Computed values

## CaCu2In in P4/mmm
r²SCAN results
density of states within about 0.2 eV of the Fermi level: 0.383 states/eV per atom
mean Fermi velocity: 7.869 10⁵ m/s
Drude plasma energy (mean over directions): 7.243 eV
Drude plasma energy (in the basal plane): 6.154 eV
Drude plasma energy (along c): 9.035 eV
resistivity times mean free path, ρλ (mean over directions): 9.346 10⁻¹⁶ Ω m²

## InGa5P4As2 in P3m1
r²SCAN results
formation energy: -0.45 eV/atom

## CuHg2As2O8 in P-1, #2
r²SCAN results
highest zone-centre vibration of the computed cell: 829.8 cm⁻¹
largest spin moment on one atom: 0.683 μB

## HfTaSi in P4/nmm, #129
HSE06 results
volume: 17.8 Å³/atom

## AgAl5 in P4/mmm, #123
r²SCAN results
resistivity at 300 K: 4.7 μΩ cm

## BaAl in Pm-3m, #221, using the BaMg cell parameters
HSE03 results
calculated band gap: 0.00 eV

## Cs2CaTe2 in Ibam, #72
r²SCAN results
electron effective mass: 0.31 m_e

## KNa2P in Fm-3m, #225
LDA results
electron effective mass: 0.13 m_e

## wurtzite magnesium selenide, (11-20)-plane biaxial strain: +1.5%, cell clamped out of plane
PBEsol results
static dielectric constant: 7.5

## LaCd2 in P6/mmm, #191
HISS results
calculated band gap: 0.00 eV

## KBiF4 in P4/mmm, #123
LDA results
lowest optical phonon at the zone centre (negative if imaginary): 107.9 cm⁻¹

## Li2InRhO4 in P2/m
N12 results
remark: doubtful
mean electronic relative permittivity: 5.204
long-wavelength refractive index (mean over directions): 2.281

## Cr2FeAl in Pmmm, #47, (001) in-plane biaxial strain of -1.2%
PET-OMat-S (machine-learned potential) results
lowest optical phonon at the zone centre (negative if imaginary): 136.1 cm⁻¹

## RuCu2Al in F-43m, #216
HSE12s results
elastic constant C44: 111.8 GPa
Poisson's ratio (Hill average): 0.324

## Cu3NbS2Te2 in Cmm2, #35
r²SCAN results
formation energy: -0.55 eV/atom

## BaHgSbH in P4/nmm, #129
PET-MAD-S 1.6 (machine-learned potential) results
remark: without LO-TO splitting
highest zone-center phonon: 667 cm-1

## LaGaAl in P-6m2, #187
PBEsol results
lattice constant a: 4.339 Å
lattice constant c: 4.375 Å
density: 5.484 g/cm³
mean distance to the nearest neighbour: 2.779 Å

## Mg2Hg2ZnSe5 in R3m, #160
r²SCAN results
electron effective mass: 0.08 m_e

## Bi3S3O2 in I4/mmm, #139
r2SCAN+D3(BJ) results
lattice constant a: 3.933 Å
lattice constant c: 42.43 Å
density: 7.642 g/cm³
mean distance to the nearest neighbour: 2.401 Å
experimental value: a = 3.967, c = 41.285 Å (diffraction)

## BAl6P6As in R3m, #160
HSE06 results
calculated band gap: 1.38 eV

## Cs3NaS in Pm-3m
B3PW91 results
calculated band gap: 1.16 eV

## K3TlF4 in Pm-3m
PBEsol results
formation energy: -2.44 eV/atom

## Sr2PtZn in R3m, #160
PBEsol results
remark: without LO-TO splitting
highest zone-center phonon: 194 cm-1

## PtPdGe4 in P4/mmm, #123, using the PtPdSn4 cell parameters
PBEsol results
density of states within about 0.2 eV of the Fermi level: 0.575 states/eV per atom